Calculations on Mg15PdGa32O64 in C2/m with HSE06 yield a calculated band gap of 1.99 eV.

With r²SCAN, we obtain for tetragonal Ga1 Nd1 O4 Sr1 in #129 an E_f of -2.94 eV/atom.

With r²SCAN, we obtain for tetragonal La2 O5 S1 Se1 Zr2 in #107 a net spin moment of 0.00 μB/atom.

Calculations on a neutral Bi vacancy in Bi2O2S in Pnnm (Bi-rich) with r²SCAN yield a defect formation energy of 3.78 eV.

Calculations on orthorhombic S2 Sc2 Se1 in #71 with r²SCAN yield a volume per atom of 22.8 Å³/atom.

In experiments on CuReO4 (phase not stated), the density is 5.7 g/cm³. Calculations on CuReO4 in Pbcn with r2SCAN+U+rVV10 yield a crystal density of 7.50 g/cm3 and an energy relative to competing phases of 31 meV/atom.

With r2SCAN+U, we obtain for triclinic Ba7 Cu4 Ir4 O24 Sb1 in #1 a volume per atom of 13.4 Å³/atom.

With r²SCAN, we obtain for triclinic B1 Ba1 N7 O2 Si5 in #1 a bulk elastic modulus of 183 GPa.

With r²SCAN, we obtain for monoclinic B12 Be1 H10 in #15 an E_f of -0.21 eV/atom.

Calculations on chalcopyrite InAlAs2 in I-42d with HSE06 yield an E_f of -0.48 eV/atom.

With r²SCAN, we obtain for monoclinic Hf3 N5 Sr2 in #11 a crystal density of 9.41 g/cm3, an energy relative to competing phases of 41 meV/atom, a cohesive energy of 6.30 eV/atom and a N(EF) of 0.16 per eV per atom.

Calculations on the (0001) surface of Cs2S in P63/mmc with r2SCAN+rVV10 yield an ionisation potential from a semi-local functional of 1.78 eV and an electron affinity Eea calculated with a semilocal XC functional of -0.58 eV.

With HSE06, we obtain for monoclinic Cu2 Mg1 O4 Ti1 in #12 a calculated band gap of 2.06 eV.

In the lab, SrO (Fm-3m) shows a volume of 14.99 Å³/atom (diffraction). With r2SCANh, we obtain for NaCl-type SrO a volume per atom of 17.1 Å³/atom.

Calculations on rhombohedral Mo3 O12 Y2 in #167 with r2SCAN0 yield an E_f of -2.68 eV/atom.

Calculations on a cubic As8 Zr7(100) slab in #225 with r2SCAN+rVV10 yield a γ_surf of 0.91 J/m2.

With r²SCAN, we obtain for Co12Zn3InN3 in P4mm a crystal density of 8.56 g/cm3, an energy relative to competing phases of 49 meV/atom, a cohesive energy of 4.09 eV/atom and a N(EF) of 0.43 per eV per atom.

With r²SCAN, we obtain for tetragonal BaO2 in #139 an electron density-of-states effective mass of 0.66 m₀, a DOS effective mass md* for holes of 6.21 m₀, a minimum CB to CB+1 separation ΔE_min around the CBM of 1.69 eV, a m*e along the lightest axis of 0.44 m₀, a heaviest principal electron mass of 1.56 m₀ and an energy of the lowest opposite-spin conduction state above the conduction band minimum of 0.00 eV.

With r2SCAN+U, we obtain for triclinic Cu2 Ni4 O12 Te3 in #2 a shear elastic modulus of 45 GPa and a Young's modulus E of 116 GPa.

With r²SCAN, we obtain for the (11-23) surface of Mo3Te4 in R-3 a γ_surf of 0.36 J/m2.

Calculations on rhombohedral Cd2 Li6 O6 Pb1 in #148 with r²SCAN yield a crystal density of 5.84 g/cm3, an energy relative to competing phases of 71 meV/atom and a cohesive energy of 3.72 eV/atom.

With HSE06, we obtain for AgScCl4 in Cmmm a calculated lowest direct bandgap of 3.33 eV.

With r²SCAN, we obtain for monoclinic As1 Nb1 O5 in #9 a shear elastic modulus of 42 GPa and a Young's modulus E of 100 GPa.

With r2SCAN+D4, we obtain for monoclinic Cu1 H1 O4 Rh2 in #11 a shear elastic modulus of 48 GPa and a Young's modulus E of 132 GPa.